## delafossite silver indium oxide(10-10) (space group R-3m), thickness t = 4.8 Å
PW91 results
work function: 5.58 eV

## intermetallic VAl(110) (space group P4/mmm), thickness t = 15.1 Å
PBEsol results
work function: 4.36 eV

## Si2CGe(11-20) (space group R3m), thickness t = 8.3 Å
revPBE+D3(BJ) results
work function: 4.29 eV

## L12 ScIr3 (space group Pm-3m), (111) surface, 11.2 Å film
PBEsol results
work function: 4.61 eV

## beta-nickel monoaluminide(110), thickness t = 12.2 Å
RPBE results
work function: 4.66 eV
expt.: work function 4.81 eV (CsCl structure (B2), (110) face, photoemission low-energy cutoff)

## PdTeSe(11-20) (space group P3m1), thickness t = 7.9 Å
r²SCAN+rVV10 results
work function: 4.77 eV

## GeSSe, neutral S vacancy in a sheet, 36-atom cell
SCAN results
remark: doubtful
work function: 5.46 eV

## intermetallic PtNiZn2(110) (space group Pmmm), thickness t = 10.7 Å
PBEsol results
work function: 5.00 eV

## MoVS4 (molybdenum vanadium sulfide) (space group Pmma), two-dimensional crystal, 1-layer-thick film
PBE+D3(BJ) results
work function: 5.93 eV

## titanium(III) oxybromide (TiOBr) (space group Pmmn), two-dimensional crystal, 2-layer slab
LDA results
work function: 5.15 eV

## AuTlSe2 (space group I-4m2), (100) surface, 3.7 Å film
PBEsol results
remark: doubtful: the cells may differ in a second way, such as a distortion that only some of them made, so their differences needn't come from the stated change
work function: 5.44 eV

## GeBi2SeTe3 (space group R3m), two-dimensional crystal, 2-layer slab
rev-vdW-DF2 results
remark: doubtful
work function: 4.52 eV